Computed values

Rb2ZrF6 in P-3m1 / optB88-vdW / cell parameter a 6.120 Å / c-axis lattice parameter 4.766 Å [experiment: a = 6.16, c = 4.82 Å (X-ray diffraction)]
Fe2P-type Pt<sub>2</sub>Ge in P-62m / PBE+D3 / cell parameter a 6.763 Å / c-axis lattice parameter 3.476 Å [experiment: a = 6.683, c = 3.527 Å (Fe2P type)]
antifluorite Mg<sub>2</sub>Pb / r2SCANh / cell parameter a 6.809 Å [experiment: a = 6.836 Å (300 K)]
B2 ZrCo / vdW-DF-cx / cell parameter a 3.141 Å [experiment: a = 3.194 Å (diffraction)]
rock salt RbH in Fm-3m / rVV10 / cell parameter a 5.929 Å [experiment: a = 6.05 Å (rock salt)]
Hf<sub>5</sub>Sn<sub>3</sub> intermetallic in P6<sub>3</sub>/mcm / revPBE+D3 / cell parameter a 8.347 Å / c-axis lattice parameter 5.648 Å [experiment: a = 8.376, c = 5.737 Å (diffraction)]
γ-Ag<sub>2</sub>WO<sub>4</sub> / revTPSS / cell parameter a 9.336 Å [experiment: a = 9.35 Å (powder)]
brucite Mg(OH)<sub>2</sub> / revPBE / cell parameter a 3.225 Å / c-axis lattice parameter 5.767 Å [experiment: a = 3.147, c = 4.769 Å (brucite)]
roaldite (Fe<sub>4</sub>N) / r2SCAN+D3 / cell parameter a 3.779 Å [experiment: a = 3.795 Å (γ', precipitates in nitrided R9 steel surface, X-ray diffraction)]
gamma-CuI in F-43m / rev-vdW-DF2 / cell parameter a 6.034 Å [experiment: a = 6.04 Å (cF8)]
V<sub>2</sub>AlC MAX phase in P6<sub>3</sub>/mmc / r²SCAN / cell parameter a 2.885 Å / c-axis lattice parameter 13.116 Å [experiment: a = 2.914, c = 13.141 Å (polycrystal, powder X-ray diffraction)]
Sr(N3)2 in Fddd / r²SCAN / cell parameter a 6.108 Å / lattice parameter b 11.575 Å / c-axis lattice parameter 11.811 Å [experiment: a = 6.12, b = 11.546, c = 11.826 Å (single crystal, single-crystal X-ray diffraction, on the paper's own axes)]
α-CoI<sub>2</sub> in P-3m1 / r2SCAN+U+rVV10 / cell parameter a 4.039 Å / c-axis lattice parameter 6.642 Å [experiment: a = 3.96 Å]
gadolinium ferrite perovskite / AM05 / cell parameter a 5.556 Å / lattice parameter b 7.472 Å / c-axis lattice parameter 5.208 Å [experiment: a = 5.609, b = 7.669, c = 5.349 Å (diffraction, on the paper's own axes)]
AlB2-type HoB<sub>2</sub> / vdW-DF-cx / cell parameter a 3.271 Å / c-axis lattice parameter 3.809 Å [experiment: a = 3.281, c = 3.811 Å (hexagonal)]
D023 HfAl3 in I4/mmm / r²SCAN / cell parameter a 3.979 Å / c-axis lattice parameter 17.090 Å [experiment: a = 3.99, c = 17.15 Å (X-ray diffraction)]
zinc blende BeSe in F-43m / PBE / cell parameter a 5.186 Å [experiment: a = 5.13 Å (sphalerite)]
alpha-MnAs in P6<sub>3</sub>/mmc / BLYP / cell parameter a 3.785 Å / c-axis lattice parameter 5.625 Å [experiment: a = 3.72, c = 5.7 Å (NiAs type)]
YIG (Y<sub>3</sub>Fe<sub>5</sub>O<sub>12</sub>) / BLYP / cell parameter a 12.546 Å [experiment: a = 12.376 Å]
cubic AlN in F-43m / optB88-vdW / cell parameter a 4.395 Å [experiment: a = 4.38 Å (zincblende, metastable polytype)]
A15 V<sub>3</sub>Sn / LAK / cell parameter a 5.115 Å [experiment: a = 4.975 Å (diffraction)]
Tl<sub>3</sub>TaS<sub>4</sub> (thallium tantalum sulfide) in I-43m / optB86b-vdW / cell parameter a 7.672 Å [experiment: a = 7.67 Å (diffraction)]
Cs2Hg3S4 in Ibam / vdW-DF-cx / cell parameter a 6.245 Å / lattice parameter b 11.642 Å / c-axis lattice parameter 14.269 Å [experiment: a = 6.278, b = 11.601, c = 14.431 Å (293 K, diffraction, on the paper's own axes)]
stannite Cu2CdSnSe4 in I-42m / PBE+D3 / cell parameter a 5.834 Å / c-axis lattice parameter 11.426 Å [experiment: a = 5.834 Å (tetragonal)]
Zr5Pb3 in P63/mcm / LDA / cell parameter a 8.482 Å / c-axis lattice parameter 5.746 Å [experiment: a = 8.529, c = 5.852 Å (diffraction)]
SrGeO<sub>3</sub> in Pm-3m / optB86b-vdW / cell parameter a 3.823 Å
B2 TiNi in Pm-3m / HSEsol / cell parameter a 2.990 Å [experiment: a = 3.01 Å (B2, approximate value, 50 at.% Ni)]
weissbergite (TlSbS<sub>2</sub>) / r2SCAN+rVV10 / cell parameter a 6.148 Å / lattice parameter b 6.319 Å / c-axis lattice parameter 11.780 Å / angle between the b and c axes 101.37 ° / β angle 97.60 ° / γ 104.03 ° [experiment: a = 6.123, b = 6.293, c = 11.838 Å (on the paper's own axes)]
V in Im-3m / BEEF-vdW / cell parameter a 3.000 Å [experiment: a = 3.02 Å (cubic)]
Na3WO4Cl in P4/nmm / LDA / cell parameter a 7.328 Å / c-axis lattice parameter 5.195 Å [experiment: a = 7.518, c = 5.36 Å (293 K, diffraction)]
Zr2Co in I4/mcm / HSE06+D3 / cell parameter a 6.239 Å / c-axis lattice parameter 5.616 Å [experiment: a = 6.36, c = 5.514 Å (303 K, powder XRD)]
Pb<sub>3</sub>BiV<sub>3</sub>O<sub>12</sub> (lead bismuth vanadium oxide) in Cc / revPBE / cell parameter a 11.192 Å / lattice parameter b 15.854 Å / c-axis lattice parameter 9.658 Å / β angle 125.38 °